Simulation summary

Ga₂Se₅ in I4/m was studied in PBEsol, where its lowest zone-centre optic mode frequency (negative when imaginary) equals 75.11 cm^-1, its directionally averaged lattice thermal conductivity κ_L at 300 K equals 4.104 W/m·K, its basal-plane (⊥ c) lattice thermal conductivity at T = 300 K equals 3.385 W/m·K, its lattice thermal conductivity κ_L along c at 300 K equals 5.542 W/m·K and its isotopically pure lattice thermal conductivity κ_pure at 300 K, averaged over x, y and z equals 4.183 W/m·K.

AgAl5 in C2/m was studied in EAM (force field), where its VRH shear modulus G equals 26.40 GPa, its Young's modulus (Voigt–Reuss–Hill average) equals 72.23 GPa, its Poisson's ratio ν_H in the Hill approximation equals 0.368, its isotropic aggregate V_P equals 5.602 km/s, its speed of sound (shear waves, polycrystal) equals 2.559 km/s and its θ_D from elastic constants equals 336.2 K.

VTiCN in R3m (at 7.5 GPa) was studied in SevenNet-l3i5 (machine-learned potential) (remark: without LO-TO splitting), where its ω_max(Γ) equals 658 cm^-1.

AlOsMoLi in F4̄3m was studied in HSE12s, where its volume per atom equals 13.5 Å³/atom.

TiHf₂Ag in P4/mmm was studied in HSE06, where its C13 equals 92.73 GPa, its C33 equals 160.1 GPa, its C44 equals 73.52 GPa, its Poisson's ratio ν_H in the Hill approximation equals 0.279, its isotropic aggregate V_P equals 4.210 km/s and its speed of sound (shear waves, polycrystal) equals 2.332 km/s.

Within PBEsol, PtBa₃O₄ in I4/mmm is found to have a VRH shear modulus G of 34.10 GPa, a Young's modulus (Voigt–Reuss–Hill average) of 91.18 GPa, a C11 of 211.5 GPa, a C12 of 128.0 GPa and a C13 of 32.04 GPa.

Co₃NbTi₄ in P4/mmm was studied in PBEsol, where its volume per atom equals 13.8 Å³/atom.

Within PBEsol+DMFT, Al₃Fe₄Ge in Im3̄m is found to have a maximum dynamically screened moment of a d shell in the paramagnetic state of 0.395 μB, a largest instantaneous d-shell moment m_inst of 1.670 μB and an effective mass enhancement of 1.538.

Al3Sb2As in Cm was studied in PBEsol, where its lowest zone-centre optic mode frequency (negative when imaginary) equals 45.37 cm^-1.

Within PET-OMAD-S (machine-learned potential), CrB-type NbB in Cmcm is found to have a volume per atom of 11.2 Å³/atom. When it is measured, the volume is 11.39 Å³/atom (diffraction).

Within rVV10, Ni₅AsTe₂ in I4/mmm is found to have a K_0 of 45 GPa.

HfTiMoPt in P4mm was studied in RPA@PBEsol (remark: doubtful: it includes the strain energy of another functional's geometry), where its enthalpy of formation equals -0.60 eV atom⁻¹.

Within r2SCAN+rVV10, Pd₂Si in Fm3̄m is found to have a density of states within about 0.2 eV of the Fermi energy of 0.468 states/eV per atom and an average band velocity magnitude at E_F of 6.838 10⁵ m/s.

CuPt₆Sb in Fm3̄m was studied in HSE06, where its density of states within about 0.2 eV of the Fermi energy equals 0.471 states/eV per atom, its VRH shear modulus G equals 57.08 GPa, its Young's modulus (Voigt–Reuss–Hill average) equals 158.2 GPa, its C11 equals 287.9 GPa, its C12 equals 201.8 GPa and its C44 equals 68.95 GPa.

AgZn₃ in Cmmm was studied in r2SCAN, where its λ equals 0.441 and its mean free path l_e of conduction electrons at 300 K equals 15.37 nm. In the lab, Ag0.25Zn0.75 (alloy, P63/mmc) shows an electron–phonon coupling constant of 0.312.

Within PBEsol, BaZn₂GeAl in I4mm (same cell size and shape as BaZn₂GeSi) is found to have a density of states within about 0.2 eV of the Fermi energy of 0.353 states/eV per atom, an orientationally averaged unscreened plasma frequency of 4.741 eV, a free-carrier plasma energy in the ab plane of 4.755 eV, a bare c-axis plasma frequency ω_p,c of 4.713 eV, a bulk resistivity × MFP, directional mean of 15.75 10⁻¹⁶ Ω m² and an ab-plane ρ × λ of 15.82 10⁻¹⁶ Ω m².